First-principles data

## Nb3W (Pm-3n), +3.38% shear strain between [001] and [110]
DFT (r2SCAN) results
lowest zone-centre optic mode frequency (negative when imaginary): 94.84 1/cm

## Ge1 Mg2 N4 Pb1 (No. 31), using the Mg2SnGeN4 cell parameters
DFT-LDA results
calculated E_g^dir: 0.939 eV

## NbRu3 (P63/mmc)
r²SCAN+SOC results
formation enthalpy: -0.1 eV per atom

## Ir1 La1 Na1 Sr2 (No. 123)
BLYP results
mean atomic volume: 41 Å³ per atom

## Ba2TaSnO6 (P4/mmm), -1.5% uniaxial strain along [110]
MACE-MPA-0 (machine-learned potential) results
mean atomic volume: 15 Å³ per atom

## Mn3 Nb2 Sc1 (No. 123), at p = 2 GPa
r²SCAN+SOC results
calculated bandgap: 0.0 eV

## GeSi3C6 (Cm), at 5 GPa
DFT (PBEsol) results
mean atomic volume: 9 Å³ per atom

## chalcostibite CuSbS2, +2.4% equibiaxial strain in (100), other strain components zero
DFT (PBEsol) results
strain energy: 10.09 meV per atom
average in-plane stress (σ_xx + σ_yy)/2 (tensile > 0): 3.108 GPa

## Fe1 Ni2 S4 (No. 12)
DFT (PBEsol) results
remark: doubtful: it relaxed to a cell whose proportions differ from the given one's by over 8%; without LO-TO splitting
highest optical phonon frequency at Γ: 400 1/cm

## Ge1 Si9 Sn2 (No. 156), uniaxially strained by -1.2% along [0001]
DFT (r2SCAN) results
lowest zone-centre optic mode frequency (negative when imaginary): 41.46 1/cm

## Ni2 Pb1 Sc1 (No. 225)
rMS-RPBEl results
density of electronic states g(E) within roughly 0.2 eV on either side of the Fermi level: 0.604 states/eV per atom
mean Fermi velocity ⟨v_F⟩: 4.196 10⁵ m/s

## η-Ti3N2 (R-3m), at 15 GPa
DFT (r2SCAN) results
remark: without LO-TO splitting
highest optical phonon frequency at Γ: 602 1/cm

## Ga1 La2 Rh1 (No. 38)
SevenNet-l3i5 (machine-learned potential) results
remark: doubtful: it relaxed to a cell whose proportions differ from the given one's by over 8%
B_0: 65 GPa

## Au1 Cl6 Ti1 (No. 2)
DFT-LDA results
total magnetic moment per atom: 0.0 μ_B/atom

## CaRhNiSi2 (I-4m2), -1.2% uniaxial strain along [110]
hybrid DFT (HSE06) results
mean atomic volume: 16 Å³ per atom

## AuIn2Cu2Sb (R-3m)
DFT (r2SCAN) results
calculated bandgap: 0.0 eV

## Cd2 S2 Te3 Zn3 (No. 160), at p = 1.5 GPa
DD-r²SCANH results
calculated E_g^dir: 1.242 eV

## Cd2 S3 Zn1 (No. 156)
B1WC results
calculated E_g^dir: 2.179 eV

## Li1 S8 (No. 2)
optB88-vdW results
mean atomic volume: 21 Å³ per atom

## Pt2Pd3 (I4/mmm), +0.5% biaxial strain in the (110) plane
rev-vdW-DF2 results
calculated bandgap: 0.0 eV

## normal spinel MgAl2O4, uniaxially strained by -1% along [110]
DFT-LDA results
mean atomic volume: 9 Å³ per atom
experiment: unstrained MgAl2O4 (Fd-3m): volume = 9.87 Å³/atom (diffraction)

## C1 Si3 (No. 164)
GFN1-xTB (tight binding) results
remark: without LO-TO splitting
highest optical phonon frequency at Γ: 663 1/cm

## rock salt BaTe, +3% equibiaxial strain in (110), other strain components zero
GW (G0W0 from PBE) results
calculated E_g^dir: 2.991 eV

## Al2 Si1 Ti3 Zr3 (No. 189)
PET-OMAD-S (machine-learned potential) results
lowest zone-centre optic mode frequency (negative when imaginary): 136.3 1/cm